When Hf2AlTiC4 (space group No. 47) (under uniaxial strain of +0.5% in the [100] direction) is calculated with LDA, the unit cell dimension a is 3.171 Å, the b is 4.393 Å, the cell length c is 6.327 Å, the ρ is 9.040 g/cm3, the avg. NN distance rNN is 2.197 Å and the smallest first-neighbour distance of hafnium is 2.198 Å.
We ran r2SCAN on Cd3Sb2 (space group No. 224) and found that its unit cell dimension a is 6.763 Å, its ρ is 6.235 g/cm3 and its avg. NN distance rNN is 2.929 Å. Measurements on Cd3Sb2 (monoclinic) find a density of 7.07 g/cm³.
When dicesium trisulfide (Cs2S3) (space group No. 36) is calculated with PBEsol, the unit cell dimension a is 7.564 Å, the b is 10.98 Å, the cell length c is 7.934 Å, the ρ is 3.649 g/cm3, the avg. NN distance rNN is 2.607 Å and the smallest first-neighbour distance of sulfur is 2.090 Å. Experimentally, it has a = 7.712, b = 10.939, c = 8.111 Å (diffraction, on the paper's own axes) and a density of 3.47 g/cm³.
When YScAl2N4 (space group No. 25) (-1.5% (100) biaxial strain) is calculated with PBE, the unit cell dimension a is 3.099 Å, the b is 4.523 Å, the cell length c is 6.096 Å, the ρ is 4.739 g/cm3, the avg. NN distance rNN is 2.105 Å and the smallest first-neighbour distance of aluminum is 2.030 Å.
When L10 NiFe (under 6 GPa) is calculated with PBEsol, the unit cell dimension a is 2.440 Å, the cell length c is 3.511 Å, the ρ is 9.097 g/cm3, the avg. NN distance rNN is 2.440 Å, the smallest first-neighbour distance of nickel is 2.440 Å and the maximum first-shell Ni–neighbour separation r_max is 2.461 Å. Experimentally, NiFe (tetrataenite, P4/mmm) at ambient pressure has a density of 8.28 g/cm³. Experimentally, NiFe (tetrataenite, tetraauricupride type, P4/mmm) at ambient pressure has a = 2.533, c = 3.582 Å (primitive tetragonal cell, Z=1).
When Hf4Ti3N7 (space group C2/m) (-1% uniaxial strain along [010]) is calculated with r2SCAN, the unit cell dimension a is 13.68 Å, the b is 3.086 Å, the cell length c is 7.678 Å, the ρ is 10.57 g/cm3, the avg. NN distance rNN is 2.166 Å and the smallest first-neighbour distance of titanium is 2.157 Å.
We ran PBE on zircon-type gadolinium vanadate (+2% (110) biaxial strain) and found that its unit cell dimension a is 7.255 Å, its cell length c is 6.505 Å, its ρ is 5.285 g/cm3, its avg. NN distance rNN is 1.834 Å, its smallest first-neighbour distance of vanadium is 1.729 Å and its maximum first-shell V–neighbour separation r_max is 1.729 Å. Measurements on unstrained GdVO4 (I41/amd) find a density of 5.47 g/cm³ (single crystal). Measurements on unstrained GdVO4 (zircon type, I41/amd) find a = 7.211, c = 6.35 Å (X-ray diffraction).
We ran PBEsol on cubic BiAlO3 (initial space group: Pm-3m) and found that its unit cell dimension a is 3.754 Å, its ρ is 8.914 g/cm3, its avg. NN distance rNN is 2.032 Å and its minimum distance from Bi to any other atom is 2.654 Å. In the lab, BiAlO3 (perovskite, R3c) shows a density of 8.201 g/cm³ (from unit-cell volume).
We ran PBEsol on Pb4Cd4S7Se (space group No. 8) and found that its unit cell dimension a is 16.77 Å, its b is 8.758 Å, its cell length c is 6.162 Å, its ρ is 5.803 g/cm3, its avg. NN distance rNN is 2.617 Å and its β (conventional cell) is 90.17 °.
When NbWSe3Te (space group No. 156) (under uniaxial strain of +2% in the [1-100] direction) is calculated with r2SCAN+D3(BJ), the unit cell dimension a is 3.486 Å, the cell length c is 13.09 Å, the ρ is 7.827 g/cm3, the avg. NN distance rNN is 2.598 Å, the smallest first-neighbour distance of tungsten is 2.545 Å and the maximum first-shell W–neighbour separation r_max is 2.732 Å.
When Si2GeSn (space group No. 8) (under uniaxial strain of +1% in the [100] direction) is calculated with PBEsol, the unit cell dimension a is 17.89 Å, the b is 3.986 Å, the cell length c is 8.229 Å, the ρ is 4.321 g/cm3, the avg. NN distance rNN is 2.436 Å and the smallest first-neighbour distance of silicon is 2.336 Å.
We ran PBE on Au2Ge2Te5 (space group No. 164) and found that its unit cell dimension a is 4.213 Å, its cell length c is 15.28 Å, its ρ is 8.320 g/cm3 and its avg. NN distance rNN is 2.916 Å.
We ran PBE on HgZnSe2 (space group No. 160) (+1.6% (11-20) biaxial strain) and found that its unit cell dimension a is 4.265 Å, its cell length c is 21.24 Å, its ρ is 6.411 g/cm3, its avg. NN distance rNN is 2.555 Å, its smallest first-neighbour distance of mercury is 2.687 Å and its maximum first-shell Hg–neighbour separation r_max is 2.703 Å.
We ran PBE on rock-salt indium(III) nitride (under 10 GPa) and found that its unit cell dimension a is 4.612 Å, its ρ is 8.723 g/cm3, its avg. NN distance rNN is 2.306 Å and its mean bond length between the In site and its 6 nearest neighbours is 2.306 Å. In experiments on InN (wurtzite, P63mc) at ambient pressure, the density is 6.88 g/cm³ (300 K).
We ran PBEsol on Zn8S7Te (space group No. 156) (under uniaxial strain of -1.2% in the [11-20] direction) and found that its unit cell dimension a is 3.853 Å, its cell length c is 25.28 Å, its ρ is 4.510 g/cm3, its avg. NN distance rNN is 2.333 Å, its smallest first-neighbour distance of zinc is 2.288 Å and its maximum first-shell Zn–neighbour separation r_max is 2.612 Å.
We ran PBE on C40 VSi2 (space group P6422) and found that its unit cell dimension a is 4.567 Å, its cell length c is 6.364 Å, its ρ is 4.641 g/cm3, its avg. NN distance rNN is 2.490 Å, its smallest first-neighbour distance of vanadium is 2.506 Å and its maximum first-shell V–neighbour separation r_max is 2.668 Å. Experiment gives it a = 4.58, c = 6.37 Å (C40) and a density of 4.5 g/cm³ (hexagonal).
When Ag5HgSbO6 (space group P-31c) is calculated with PBE, the unit cell dimension a is 6.022 Å, the cell length c is 12.47 Å, the ρ is 8.117 g/cm3, the avg. NN distance rNN is 2.131 Å, the smallest first-neighbour distance of antimony is 2.043 Å and the maximum first-shell Sb–neighbour separation r_max is 2.043 Å.
We ran PBE on ZrTaNb4N6 (space group P3m1) (at 5 GPa) and found that its unit cell dimension a is 3.132 Å, its cell length c is 15.28 Å, its ρ is 9.312 g/cm3, its avg. NN distance rNN is 2.200 Å, its smallest first-neighbour distance of zirconium is 2.254 Å and its maximum first-shell Zr–neighbour separation r_max is 2.277 Å.
When TaReS2Se2 (space group No. 156) is calculated with r2SCAN+rVV10, the unit cell dimension a is 3.358 Å, the cell length c is 12.30 Å, the ρ is 8.140 g/cm3 and the avg. NN distance rNN is 2.469 Å.
When Mg2Cd3ZnTe6 (space group No. 21) (under uniaxial strain of -0.5% in the [100] direction) is calculated with r2SCAN, the unit cell dimension a is 6.425 Å, the b is 19.41 Å, the cell length c is 6.448 Å, the ρ is 5.026 g/cm3, the avg. NN distance rNN is 2.751 Å and the smallest first-neighbour distance of tellurium is 2.668 Å.
When CaH2O2 (space group No. 164) (-1.5% (0001) biaxial strain) is calculated with PBE+D3(BJ), the unit cell dimension a is 3.534 Å, the cell length c is 4.792 Å, the ρ is 2.373 g/cm3, the avg. NN distance rNN is 1.249 Å, the smallest first-neighbour distance of oxygen is 0.973 Å and the maximum first-shell O–neighbour separation r_max is 0.973 Å. In the lab, unstrained CaH2O2 (portlandite (CdI2 type), P-3m1) shows a = 3.593, c = 4.909 Å (299 K, X-ray diffraction). In the lab, unstrained CaH2O2 (portlandite, P-3m1) shows a density of 2.23 g/cm³ (given as specific gravity).
We ran r2SCAN on niobium dioxide (NbO2) (space group No. 141) (-1% (110) biaxial strain) and found that its unit cell dimension a is 4.010 Å, its cell length c is 8.712 Å, its ρ is 5.924 g/cm3, its avg. NN distance rNN is 2.005 Å, its smallest first-neighbour distance of niobium is 2.005 Å and its maximum first-shell Nb–neighbour separation r_max is 2.140 Å. Measurements on unstrained NbO2 (I41/a) find a density of 5.9 g/cm³ (X-ray).
When NiAs-type CrTe (space group P63/mmc) (spins ferromagnetic) is calculated with PBE, the unit cell dimension a is 4.128 Å, the cell length c is 6.293 Å, the ρ is 6.422 g/cm3 and the avg. NN distance rNN is 2.856 Å. In experiments on CrTe (B8_1, P63/mmc), a = 4.005, c = 6.242 Å.
When SnAsGe2 (space group No. 25) (under 4 GPa) is calculated with PBEsol, the unit cell dimension a is 5.277 Å, the b is 5.301 Å, the cell length c is 2.838 Å, the ρ is 7.089 g/cm3, the avg. NN distance rNN is 2.714 Å and the smallest first-neighbour distance of germanium is 2.691 Å.
When LiNbO3-type manganese metastannate is calculated with PBEsol, the unit cell dimension a is 5.373 Å, the cell length c is 14.06 Å, the ρ is 6.283 g/cm3 and the avg. NN distance rNN is 2.059 Å.
We ran PBEsol on TiBiFe2O6 (space group No. 146) and found that its unit cell dimension a is 5.270 Å, its cell length c is 14.05 Å, its ρ is 6.846 g/cm3 and its avg. NN distance rNN is 1.985 Å.
We ran PBE on Cr9Ga2Bi (space group Pmmm) and found that its unit cell dimension a is 4.702 Å, its b is 4.702 Å and its cell length c is 14.15 Å.
We ran PBE+D3(BJ) on HfSn3S3Se5 (space group Pm) (-1.5% biaxial strain in the (001) plane) and found that its unit cell dimension a is 6.446 Å, its b is 3.682 Å, its cell length c is 12.10 Å, its ρ is 5.930 g/cm3, its avg. NN distance rNN is 2.610 Å and its smallest first-neighbour distance of selenium is 2.667 Å.
We ran PBEsol on MgCdCu2O4 (space group Pm) and found that its unit cell dimension a is 5.286 Å, its b is 3.326 Å, its cell length c is 5.627 Å, its ρ is 5.536 g/cm3 and its β (conventional cell) is 96.25 °.
We ran r2SCAN on NiPdSi2 (space group No. 4) and found that its unit cell dimension a is 4.472 Å, its b is 4.880 Å, its cell length c is 4.666 Å, its ρ is 7.225 g/cm3, its avg. NN distance rNN is 2.392 Å and its β (conventional cell) is 92.49 °.
We ran PBEsol on GaAl3P3As (space group Cm) (+1% biaxial strain in the (001) plane) and found that its unit cell dimension a is 13.06 Å, its b is 3.939 Å, its cell length c is 6.711 Å, its ρ is 3.116 g/cm3, its avg. NN distance rNN is 2.383 Å and its smallest first-neighbour distance of aluminum is 2.363 Å.
When Ti2TaNbAl12 (space group No. 47) (under uniaxial strain of +1% in the [100] direction) is calculated with r2SCAN, the unit cell dimension a is 3.862 Å, the b is 7.619 Å, the cell length c is 8.555 Å, the ρ is 4.574 g/cm3, the avg. NN distance rNN is 2.711 Å and the smallest first-neighbour distance of aluminum is 2.709 Å.